Computed values

Cd4ZnSeS4 (space group Cm), -2.4% uniaxial strain along [010] | DFT (PBEsol) | volume per atom: 23.8 Å^3/atom
BaSrFeBiO6 (space group F-43m), +2.4% biaxial strain in the (001) plane | DFT (PBEsol) (remark: not the ground state) | volume per atom: 14.2 Å^3/atom
InBN2 (space group C2/m) | rev-vdW-DF2 | volume per atom: 11.2 Å^3/atom
Ga4Al2N5Sb (space group Pm) | DFT (PBEsol) | volume per atom: 13.3 Å^3/atom
cubic zinc telluride | BLYP+D3 | volume per atom: 29.7 Å^3/atom [measured: volume = 28.22 Å³/atom (diffraction)]
SrPd5 (space group P6/mmm) | DFT (PBEsol) | volume per atom: 18.1 Å^3/atom [measured: volume = 18.37 Å³/atom (diffraction)]
pyrite titania | GFN1-xTB (tight binding) | volume per atom: 8.6 Å^3/atom [measured: TiO2 (P42/mnm): volume = 10.41 Å³/atom (diffraction)]
Eu3Co6Sn5 (space group Immm) | PBE+U | volume per atom: 20.2 Å^3/atom
MoSnSe4 (space group Imma) | r2SCAN meta-GGA | volume per atom: 25.8 Å^3/atom
ordered Mg0.5Zn0.5SnO3 (space group R3), -2% biaxial strain in the (0001) plane | rigid-ion Morse (force field) | volume per atom: 11.0 Å^3/atom
LuBiAl2O6 (space group P4/mmm) | PBEsol+U | volume per atom: 10.1 Å^3/atom
ordered Sn0.125Si0.875C (space group R3m), +2% biaxial strain in the (0001) plane | DFT (PBE) | volume per atom: 11.6 Å^3/atom
lanthanum scandium oxide (space group R-3c) | r2SCAN meta-GGA | volume per atom: 13.4 Å^3/atom [measured: LaScO3 (Pnma): volume = 13.31 Å³/atom (diffraction)]
Li2SnN2 (space group P-3m1) | SevenNet-l3i5+D3(BJ) (machine-learned potential) | volume per atom: 10.0 Å^3/atom
Cd3S2Se (space group Cm), -1.5% biaxial strain in the (100) plane | DFT (PBEsol) | volume per atom: 25.6 Å^3/atom
CaPtCdSn (space group Amm2), -1.5% biaxial strain in the (010) plane | DFT (PBEsol) | volume per atom: 21.5 Å^3/atom
V2Se5 (space group Pbam), at 10 GPa | DFT (PBEsol) | volume per atom: 19.0 Å^3/atom
Pt3PdGeSi3 (space group Pm) | DFT (PBE) | volume per atom: 15.7 Å^3/atom
Bi3Sb3Se4S2 (space group P3m1), at 3 GPa | r2SCAN+D3(BJ) | volume per atom: 26.1 Å^3/atom
SnGe3Si8 (space group P3m1), -1% uniaxial strain along [0001] | DFT (PBE) | volume per atom: 22.2 Å^3/atom
ordered K0.5Na0.5HS (space group Pm), -0.5% biaxial strain in the (001) plane | PET-OMat-S (machine-learned potential) | volume per atom: 21.5 Å^3/atom
In2PSb (space group P3m1), at 4 GPa | SevenNet-0 (machine-learned potential) | volume per atom: 28.9 Å^3/atom
YSc5N6 (space group Pmmm), +1.6% biaxial strain in the (001) plane | r2SCAN meta-GGA | volume per atom: 12.3 Å^3/atom
CdZn2Te3 (space group P3m1) | PET-MAD-S 1.6 (machine-learned potential) | volume per atom: 30.6 Å^3/atom
Fe2CoPt (space group Cmmm) | EAM (force field) | volume per atom: 11.9 Å^3/atom
C54 titanium disilicide | MACE-MPA-0 (machine-learned potential) | volume per atom: 14.0 Å^3/atom [measured: volume = 14.14 Å³/atom (diffraction)]
SrFe2Si2O8 (space group P-3) | PBE+U | volume per atom: 15.1 Å^3/atom
PdNi5 (space group P-6m2) | SevenNet-l3i5 (machine-learned potential) | volume per atom: 11.7 Å^3/atom
In2Ga5As7 (space group Cm), Cm order with 33% unlike pairs | PET-MAD-S 1.6 (machine-learned potential) | volume per atom: 24.4 Å^3/atom
calcite-type gallium orthoborate | PET-OMAD-S (machine-learned potential) | volume per atom: 8.6 Å^3/atom [measured: volume = 8.53 Å³/atom (100 K, diffraction)]
ordered W0.75Mo0.25O3 (space group I4mm), -0.8% uniaxial strain along [001] | r2SCAN meta-GGA | volume per atom: 14.0 Å^3/atom
InNaO (space group P4/mmm), +2.25% biaxial strain in the (110) plane | DFT (PBE) | volume per atom: 18.0 Å^3/atom